Calculated properties

r²SCAN + SOC gives holes in NaLa2(CO3)3F (P-6m2) a Seebeck coefficient at 300 K (doping 1e+18 per cm³) of 612 μV/K, a Seebeck coefficient at 300 K (doping 1e+19 per cm³) of 413 μV/K, a Seebeck coefficient at 300 K (doping 1e+20 per cm³) of 216 μV/K and a Seebeck coefficient at 300 K (doping 1e+21 per cm³) of 46 μV/K.

r²SCAN and HSE06 predicts that BaGd2Sc2O7 (P42/mnm) has an electronic permittivity of 4.08, an ionic permittivity of 17.4, a refractive index of 2.02, a birefringence of 0.004, a reflectance below the gap of 0.114 and an electronic polarisability of 20.1 Å³ per formula unit.

DFT-r2SCAN gives DyNiGe (Pnma) a phonon energy below which half of the resistivity at 77 K lies of 12 meV.

r²SCAN + SOC predicts that holes in Rb$_2$GeSi$_3$O$_9$ (P6$_3$/m) has a highest power factor over relaxation time (300 K) of 14 ×10¹⁰ W/(m K² s), a highest power factor over relaxation time (600 K) of 23 ×10¹⁰ W/(m K² s) and a highest power factor over relaxation time (900 K) of 26 ×10¹⁰ W/(m K² s).

r²SCAN + SOC predicts that holes in Pr$_2$O$_2$Te (I4/mmm) has a Seebeck coefficient at 600 K (doping 1e+18 per cm³) of 717 μV/K, a Seebeck coefficient at 600 K (doping 1e+19 per cm³) of 520 μV/K, a Seebeck coefficient at 600 K (doping 1e+20 per cm³) of 326 μV/K and a Seebeck coefficient at 600 K (doping 1e+21 per cm³) of 143 μV/K.

r²SCAN+rVV10 gives Ba$_2$HfSe$_2$S$_2$ (I4/mmm) a vibrational free energy (50 K) of 24 meV/atom, a vibrational free energy (100 K) of 18 meV/atom, a vibrational free energy (200 K) of -7 meV/atom, a vibrational free energy (298 K) of -44 meV/atom, a vibrational free energy (600 K) of -201 meV/atom and a vibrational free energy (1000 K) of -468 meV/atom.

r²SCAN + SOC predicts that holes in ordered Mg$_{0.5}$Zn$_{0.5}$Se (P3m1) has a Seebeck coefficient at 600 K (doping 1e+18 per cm³) of 664 μV/K, a Seebeck coefficient at 600 K (doping 1e+19 per cm³) of 466 μV/K, a Seebeck coefficient at 600 K (doping 1e+20 per cm³) of 272 μV/K and a Seebeck coefficient at 600 K (doping 1e+21 per cm³) of 108 μV/K.

r²SCAN + SOC predicts that holes in Sr2Mg2As3 (C2/m) (remark: The undoped crystal's own electrons and holes change the coefficient by 10 μV/K or more up to 10¹⁸ per cm³ at 600 K and up to 10¹⁹ at 900 K, and the second set's often at heavier doping and lower temperature too. Those values hang on the gap, and on giving electrons and holes the same relaxation time. r2SCAN usually makes a gap too narrow. HSE06 gives these bands a gap of 1.00 eV) has a Seebeck coefficient at 600 K (doping 1e+18 per cm³) of 563 μV/K, a Seebeck coefficient at 600 K (doping 1e+19 per cm³) of 382 μV/K, a Seebeck coefficient at 600 K (doping 1e+20 per cm³) of 191 μV/K and a Seebeck coefficient at 600 K (doping 1e+21 per cm³) of 22 μV/K.

As measured, KCrS2 (R-3m) has a volume of 19.99 Å³/atom (diffraction). DFT-r2SCAN predicts that O3-KCrS$_2$ has a volume of 20 Å³/atom.

r²SCAN+rVV10 gives AlGeSe$_3$ (P$\bar{3}$1m) (absolute temperature 300 K) a median free path (heat carriers) of 75 nm, a median speed (heat carriers) of 2.8 km/s and a median lifetime (heat carriers) of 19 ps.

r²SCAN+U and HSE06 gives CaLaMnSnO$_6$ (P1) (remark: signs depend on the cell's orientation) a piezoelectric strain coefficient (d21) of 0.1 pC/N, a piezoelectric strain coefficient (d22) of 0.2 pC/N, a piezoelectric strain coefficient (d23) of -0.2 pC/N, a piezoelectric strain coefficient (d24) of 0.1 pC/N, a piezoelectric strain coefficient (d25) of -1.4 pC/N and a piezoelectric strain coefficient (d26) of 1.2 pC/N.

r²SCAN+rVV10 and r²SCAN predicts that IrBr3 (C2/m) has a mean longitudinal polar phonon of 20 meV.